At the r2SCAN level, the (010) facet of Sc3MgIn2 [C2/m] (Sc3MgIn2 termination above Sc3MgIn2) shows a scalar surface stress ½ Tr f (positive if tensile) of 1.2 N/m.
According to r2SCAN+rVV10 with HSE06 band edges, Sc-site Zr (ZrSc) in ScSbTe3 [Pnma] (in the growth regime where the defect forms most readily) has a formation energy in the +1 charge state with the Fermi level at the valence band maximum of -0.23 eV, a formation energy in the 0 charge state with the Fermi level at the valence band maximum of 0.72 eV, a formation energy in the -1 charge state with the Fermi level at the valence band maximum of 1.86 eV and a formation energy in the -3 charge state with the Fermi level at the valence band maximum of 5.07 eV.
According to r2SCAN, the (-113) surface of K4SnO4 [P-1] (ending in O over K) has a surface energy per unit area of 0.64 J/m².
At the r2SCAN level, the (01-12) facet of rhombohedral K2Sn2O3 (a half layer of K2O termination above Sn2O2, from the bulk band edges) shows a VBM depth below vacuum of 2.50 eV.
According to r2SCAN, CrNiAs [P-62m] has a net magnetization of 1.05 μ_B/atom. Experiment gives it a net moment of 0.37 μB/atom (at 4.2 K, from magnetisation, by an Arrott plot, on a polycrystal).
According to r2SCAN with HSE06 band edges, F on O's site in NaCa2IO6 [P21/c] (site 4e at 0.26 0.73 0.43, in equilibrium with the phases into which the crystal would decompose) has a defect formation energy at mid-gap of 1.48 eV.
At the r2SCAN with HSE06 band edges level, Sb on Ga's site in Sr2GaSbO6 [I4/m] (in the growth that favours it most) (remark: further charges may be stable) shows a defect formation energy at mid-gap of -1.39 eV.
At the HSE06 level, the (111) facet of YSc5N6 [C2/m] (Sc2N2 termination above Sc2N2, from the bulk band edges) shows a VBM depth below vacuum of 4.21 eV.